Computed values

At the vdW-DF2 level, nickel monoarsenide (NiAs) (Cmc2_1) (remark: doubtful) shows an average DOS within approximately ±0.4 eV of the Fermi level of 0.698 states/eV per atom.
At the DFT-LDA level, In2GaSe2S2 (P3m1) (at 4 GPa) shows a volume per atom of 22.8 Å³ per atom.
At the MACE-MPA-0 (machine-learned potential) level, HfSiC2 (P3m1) (-1% uniaxial strain along [0001]) (remark: doubtful: it relaxed to a cell whose proportions differ from the given one's by over 8%) shows a total energy per atom referenced to zero strain of 0.550 meV/atom and a uniaxial stress σ (positive in tension) of -1.464 GPa.
At the r2SCAN meta-GGA level, Sr2PbNbO6 (Fm-3m) shows a ΔEf of -2.55 eV per atom.
At the PBE0@PBE level, Ga3AlO6 (Cm) shows a computed Eg of 5.27 eV. When Al0.5Ga1.5O3 (alloy, monoclinic beta, C2/m) is measured, the band gap is 5.15 eV (film, XPS energy loss onset).
According to SevenNet-l3i5 (machine-learned potential), Pd5NiGe3 (Amm2) has a bulk modulus of 152 GPa.
At the PW91 level, NbOS (Cmmm) (remark: doubtful: it includes the strain energy of another functional's geometry) shows a ΔEf of -1.71 eV per atom.
According to GGA-PBEsol, InGaSb2 (P3m1) (+2% biaxial strain in the (0001) plane, other dimensions held) has a total energy per atom referenced to zero strain of 7.328 meV/atom and an average in-plane stress (tensile positive) of 2.064 GPa.